Computed values

Compound, Symmetry, System, measured, Theory, Result
cubic NiCaK2F6, Fm-3m, -, -, hybrid DFT (HSE06), calculated smallest direct gap 6.73 eV
monoclinic FeCo3O4, P21, -, -, r2SCAN+U, magnetic moment per atom 0.12 μ_B/atom
orthorhombic CdHg2O3, Cmcm, -, -, r2SCAN+rVV10, magnetic moment per atom 0.00 μ_B/atom
tetragonal Al2BaTe4, P4/nbm, -, -, HSEsol, enthalpy of formation -1.06 eV atom⁻¹
orthorhombic ZnGdCsTe3, Cmcm, -, "volume 35.98 Å³/atom (153 K, diffraction)", hybrid DFT (HSE06), atomic volume 37.8 Å³/atom
cubic PuBaCs2O6, Fm-3m, -, -, DFT (r2SCAN), electronic contribution to the dielectric constant from r2SCAN 3.83
orthorhombic NiYCa2, Cmcm, -, -, DFT (r2SCAN), magnetic moment per atom 0.00 μ_B/atom
vacancy-ordered double perovskite HfRb2Cl6, Fm-3m, -, -, HSEsol, calculated electronic band gap 5.42 eV
monoclinic MnNi2Cu2F10, P21/c, transition: Néel, -, DFT (r2SCAN), ΔE (magnetically ordered → spin-disordered) 27 meV per spin; local magnetic moment ratio m_disordered/m_ordered 101 %; pressure of the spin-disordered paramagnetic state relative to the magnetically ordered state 0.3 GPa
orthorhombic KCN, Pmmn, -, "KCN (cubic, Fm-3m): density 1.56 g/cm³ (298 K)", DFT-PBE, calculated density 1.53 g/cm^3; atomisation energy per atom 4.95 eV atom⁻¹
LiNiScS3, P6322, -, -, r2SCAN+rVV10, calculated density 3.48 g/cm^3; formation energy with respect to competing phases 84 meV/atom; atomisation energy per atom 4.77 eV atom⁻¹
C15 Os2U, -, -, volume 17.68 Å³/atom (diffraction), DFT-PBE, atomic volume 17.8 Å³/atom